Simulation summary

We ran r2SCAN meta-GGA on tetragonal Sn2RhRuBa2 (#115) and found that its atomic volume is 29.1 Å3/atom.
We ran GGA-PBEsol on tetragonal GaCu2BS4 (#121) and found that its atomic volume is 15.9 Å3/atom.
When rhombohedral TiBaO3 (+0.8% (0001) biaxial strain) is calculated with PBEsol+U (remark: doubtful), the atomic volume is 12.9 Å3/atom. When unstrained TiBaO3 (R3m) is measured, the volume is 12.83 Å³/atom (diffraction).
We ran rev-vdW-DF2 on hexagonal ZnS (#180) and found that its atomic volume is 17.8 Å3/atom. Experiment gives ZnS (10-layer polytype, P63mc) a volume of 19.76 Å³/atom (diffraction).
We ran r2SCAN meta-GGA on rhombohedral AlGaTe3 (#155) and found that its atomic volume is 27.5 Å3/atom.
When trigonal SnCSi (#156) is calculated with optB88-vdW, the atomic volume is 18.0 Å3/atom.
We ran r2SCAN+D3(BJ)-ATM on tetragonal ZrHfSiGeO8 (#119) and found that its atomic volume is 11.2 Å3/atom.
We ran r2SCAN+SOC on rhombohedral Bi2YLa (#166) (-1% (10-10) biaxial strain) and found that its atomic volume is 33.6 Å3/atom.